DFT results

half-Heusler titanium cobalt antimonide / HSEsol / θD: 449 K; vs lab value: Debye temperature 416 K (polycrystal, from elastic constants, from speeds of sound)
Heusler Mn2VAl [Fm-3m] / revPBE+D3 / mean atomic volume: 11.7 A^3/atom
hübnerite (manganese tungstate) / revPBE / total (electronic + ionic) dielectric constant: 21.0; vs lab value: static permittivity 19.3 (298 K, component eps11, 5-500 kHz)
tetragonal Heusler Rh₂FeSn / vdW-DF2 / mean atomic volume: 16.6 A^3/atom
6H-perovskite Ba₃MgSb₂O₉ / r2SCAN0 (remark: of the electrons alone, at long wavelengths) / optical index n: 1.85 / birefringence δ: 0.0246
NaYTe₄O₁₀ [No. 133] / HSE06 hybrid DFT / a-axis lattice constant: 9.031 Å / lattice constant c: 13.405 Å; vs lab value: a = 8.934, c = 13.485 Å (298 K, diffraction)
AlVTe2O8 [P21/c] / SCAN / a-axis lattice constant: 7.936 Å / unit-cell parameter b: 4.809 Å / lattice constant c: 17.603 Å / unit cell parameter beta: 112.99 deg; vs lab value: a = 7.935 Å (298 K, X-ray diffraction, on the paper's own axes)
GdCOB [No. 8] / vdW-DF2 / bulk elastic modulus: 97 GPa
Au₂HfAl intermetallic [No. 225] / MS2 / formation energy from the elements: -0.54 eV atom⁻¹
chalcopyrite zinc tin arsenide / RPBE / longitudinal wave velocity vl: 4.13 km/s / transverse speed of sound: 2.40 km/s / θD: 261 K; vs lab value: transverse speed of sound 2.49 km/s, Debye temperature 271 K (chalcopyrite)
lithium copper titanium sulfide (LiCu₃TiS₄) [No. 215] / r2SCAN meta-GGA / cohesive energy (Ec): 4.28 eV atom⁻¹
CsBa2SnS4Cl [P21/c] / GGA-PBEsol / mean atomic volume: 30.1 A^3/atom; vs lab value: volume 30.44 Å³/atom (153 K, diffraction)
CsSc(SeO₃)₂ [No. 62] / r2SCAN0 / mean atomic volume: 17.2 A^3/atom; vs lab value: volume 17.12 Å³/atom (298 K, diffraction)
chalcopyrite CuAlSe2 [I-42d], on the r2SCAN structure / mBJ / computed minimum direct band gap: 1.85 eV; vs lab value: band gap 2.6 eV
silver chromate [No. 62], on the r2SCAN structure / HISS / computed energy gap: 2.91 eV; vs lab value: band gap 1.75 eV
lutetium nickel carbide (LuNiC₂) [No. 38] / revPBE / longitudinal wave velocity vl: 5.58 km/s / transverse speed of sound: 3.24 km/s / θD: 464 K; vs lab value: LuNiC2 (monoclinic CDW superstructure, Cm): Debye temperature 500 K (single crystal, calorimetric, low temperature specific heat)
Ga2Sn2S5 [Pna21], on the r2SCAN structure / HSE06 with spin-orbit coupling / computed minimum direct band gap: 2.36 eV
thallium copper tin sulfide (Tl₂Cu₂SnS₄) [No. 72] / rVV10 / a-axis lattice constant: 5.402 Å / unit-cell parameter b: 11.515 Å / lattice constant c: 13.638 Å; vs lab value: a = 5.379, b = 11.268, c = 13.413 Å (175 K, diffraction, on the paper's own axes)
LaTi₂Al₂₀ intermetallic [No. 227] / PBE+D3 / formation energy from the elements: -0.24 eV atom⁻¹
orthorhombic copper zinc silicon sulfide / r2SCAN+D3 / formation energy from the elements: -0.67 eV atom⁻¹
Li2PbGeS4 [I-42m] / GGA-PBE / computed minimum direct band gap: 2.27 eV
MnGa4 [Im-3m] / GGA-PBE / longitudinal wave velocity vl: 5.26 km/s / transverse speed of sound: 3.18 km/s / θD: 403 K; vs lab value: Debye temperature 389 K (cubic PtHg4 type, calorimetric, relaxation calorimetry)
barium orthovanadate [No. 166] / revPBE (remark: the highest polar mode's) / transverse optical phonon frequency at the Γ point: 830 cm⁻¹
ZnSO₄·7H₂O [No. 19] / GGA-PBE / shear modulus of a randomly oriented polycrystal: 11.5 GPa / Young's modulus of a randomly oriented polycrystal: 29.9 GPa / isotropic Poisson ratio ν: 0.296 / elastic stiffness c11: 38.4 GPa / elastic stiffness c12: 19.0 GPa / elastic stiffness c13: 17.6 GPa